In2Al3N5(100) surface in C2, #5, 10.9 Å film by N12 → computed smallest direct gap 0.737 eV
Cd2ZnTe3 in C2, #5 by GAM → computed smallest direct gap 0.889 eV
SiP in R-3m, #166, sheet, 2 layers by r2SCAN+D3(BJ) → computed smallest direct gap 2.304 eV [experiment: bulk SiP (Cmc21): band gap = 1.71 eV]
TiSn4S9Se in Cm by HSE06+D3(BJ) (remark: doubtful: differences from other cells or methods may come from unequal k-meshes, smearings or other settings) → computed smallest direct gap 1.442 eV